First-principles data

MgMo4Al [C2/m], ε_biax = -2.4% in the (001) plane by r2SCAN meta-GGA → longest Mg–neighbour distance in the first coordination sphere 3.326 Å, strain perpendicular to the (001) plane 2.286 %
ordered Sn0.5Si0.5O2 [Cmmm], ε_biax = -3% in the (001) plane by GGA-PBEsol → softest optical mode frequency at q = 0 (negative if unstable) 116.1 cm⁻¹, orientationally averaged electronic relative permittivity ε_r,∞ 3.985
ordered GaAs0.875P0.125 [P3m1], ε_biax = -1.6% in the (0001) plane by DFT-LDA → E_strained − E_unstrained 6.798 meV/atom, mean biaxial stress (tension positive) -3.090 GPa
Cs2NaLaCl6 [P4/mmm], P = 4 GPa by r2SCAN meta-GGA → calculated smallest valence-to-conduction band gap at the same k-point 4.318 eV
cubic BaTiO3 [Pm-3m], +1% strain along [110], no Poisson relaxation by GLLB-SC → effective mass of electrons 0.78 m₀; vs experiment: unstrained BaTiO3 (phase not stated): electron mass 10 m_e (smallest effective mass, slightly oxygen-deficient)
Ta3V [Cmmm] by PET-MAD-S 1.6 (machine-learned potential) → mean atomic volume 17.0 Å³/atom
K4PbP2 [R-3m], at the lattice parameters of K4HgP2 by GGA-PBEsol → mean distance to the closest neighbouring atom 2.962 Å, average Pb-site bond length (2 nearest neighbors) 2.582 Å
1T-MoS2 by DFT-LDA → mean atomic volume 16.4 Å³/atom; vs experiment: MoS2 (R3m): volume 17.61 Å³/atom (diffraction)
MgZn5Se6 [Pmm2] by GGA-PBE (remark: doubtful: the cell isn't fully relaxed) → effective mass of electrons 0.10 m₀
Y4P2Te3 [P-43m] by revPBE (remark: doubtful: it includes the strain energy of another functional's geometry) → E_form -0.85 eV/atom
SnPbSi6 [R3m] by HSE06 hybrid DFT (remark: doubtful: the k-points may have missed a band edge, or a crossing of bands) → calculated energy gap 0.21 eV
ordered HfS1.75Se0.25 [R3m] by PET-OMAD-S (machine-learned potential) → bulk modulus B 45 GPa
KCrAs [P4/nmm] by GGA-PBEsol → density ρ 3.432 g/cm3, mean distance to the closest neighbouring atom 2.700 Å, length of lattice vector a 3.800 Å, c-axis lattice parameter 11.12 Å, average Cr-site bond length (4 nearest neighbors) 2.446 Å
ordered Sn0.25Si0.75C [P3m1], ε_biax = -1.5% in the (0001) plane by PET-OMAD-S (machine-learned potential) → mean atomic volume 11.4 Å³/atom
CrMoB8 [C2/m] by PET-OMat-S (machine-learned potential) → E_form -0.18 eV/atom
HfTi7Si7Ge [Pm], ε_biax = +4.5% in the (001) plane by PET-OMat-S (machine-learned potential) → E_strained − E_unstrained 51.63 meV/atom, mean biaxial stress (tension positive) 10.93 GPa
2H-SiC, ε_biax = +0.8% in the (10-10) plane by Tersoff (force field) → mean atomic volume 9.9 Å³/atom; vs experiment: unstrained SiC (P63mc): volume 10.34 Å³/atom (diffraction)
GeC, ultrathin sheet by HSEsol → calculated energy gap 2.85 eV
InZn4As3 [P4/mmm] by GGA-PBEsol → mean atomic volume 20.2 Å³/atom
ReWMoO9 [P2/m] by GGA-PBEsol → E_form -1.95 eV/atom
Ag6ZnSn [Pmm2], +1.2% biaxial strain in the (100) plane by GGA-PBEsol (remark: doubtful) → E_strained − E_unstrained 2.174 meV/atom
BiSnSbS4, sheet by AM05 → calculated energy gap 0.67 eV
tetragonal perovskite LaLiTi2O6 by MACE-MPA-0 (machine-learned potential) (remark: without LO-TO splitting) → highest Γ-point phonon frequency 792 cm⁻¹
Pb2Cr2Te5 [P-3m1] by r²SCAN+rVV10 (remark: doubtful: it includes the strain energy of another functional's geometry) → E_form -0.36 eV/atom
SmYFe6 [R3m] by GGA-PBE → mean atomic volume 15.5 Å³/atom
CuPt-ordered GaP0.5As0.5 by GGA-PBE → mean atomic volume 22.2 Å³/atom
LiScSTe [Pmm2] by PET-OMat-S (machine-learned potential) → softest optical mode frequency at q = 0 (negative if unstable) 74.82 cm⁻¹
HfTaC2 [P4/mmm] by optB88-vdW → single-crystal elastic constant C13 110.8 GPa, single-crystal elastic constant C33 642.5 GPa, single-crystal elastic constant C44 192.6 GPa
Hg2GaAlO4 [P-3m1] by GGA-PBEsol (remark: doubtful) → density of states N(E) averaged over approximately E_F ± 0.2 eV 0.472 states/eV per atom
KLiNb2O6 [R3] by WC (remark: doubtful) → reciprocal of the direction-averaged inverse hole effective mass 5.046 m₀
Nb2O5 [I4/mmm] by r²SCAN+rVV10 → E_form -2.71 eV/atom; vs experiment: Nb2O5 (phase not stated): formation enthalpy -462.96 kcal/mol, or -2.868 eV/atom (298 K)
AgCoO2 [R-3m], uniaxial strain ε = +0.75% along [0001] by r2SCAN meta-GGA → mean atomic volume 10.9 Å³/atom